Calculated properties

half-Heusler TaIrGe by PET-MAD-S 1.6 (machine-learned potential) → longitudinal speed of sound in a polycrystal 4.641 km/s, transverse speed of sound in a polycrystal 2.398 km/s, elastic Debye temperature 305.2 K
In$_{2}$AlP$_{2}$As (space group #156), +1% biaxial strain in the (0001) plane by RS-DDH → computed band gap 1.5 eV
silver scandium fluoride (Ag$_{2}$ScF$_{5}$) (space group #71), at 6 GPa by HSE12s → computed band gap 3.8 eV
CaTiCu2Ge (space group I-4m2) by optPBE-vdW → energy of formation -0.3 eV per atom
InGa$_{3}$NAs$_{3}$ (space group #6) by TM (remark: doubtful: it includes the strain energy of another functional's geometry) → energy of formation -0.2 eV per atom
rhombohedral graphite (C) (space group #166), -2% uniaxial strain along [11-20] by DFT (LDA) → energy relative to the unstrained cell 12.22 meV/atom, uniaxial stress, positive in tension -22.27 GPa
Sr$_{2}$FeO$_{2}$F$_{2}$ (space group #139), -2.4% uniaxial strain along [110] by DFT-PBEsol → volume 14 Å³ per atom
InAlN2 (space group P3m1) by WC → computed band gap 0.9 eV [experimental value: Al0.5In0.5N (alloy, wurtzite, P63mc): optical gap = 2.56 eV (film, sputtered on sapphire, degenerate n-type 10^20-10^21 cm-3, Burstein-Moss shifted)]
CdZrGeO5 (space group C2/c) by DFT-PBEsol → energy of formation -2.2 eV per atom
Cu$_{3}$Sn intermetallic (space group #221) by DFT-PBEsol → density of states within about 0.4 eV of the Fermi level 0.288 states/eV per atom, highest zone-centre vibration of the computed cell 223.7 cm⁻¹
Mo3Pt (space group P2/m) by DFT-PBEsol → volume 15 Å³ per atom [experimental value: Mo3Pt (Pm-3n): volume = 15.50 Å³/atom (diffraction)]
barium strontium niobium oxide (BaSrNb$_{2}$O$_{6}$) (space group #225), at 10 GPa by DFT-HSE06 → computed band gap 0.0 eV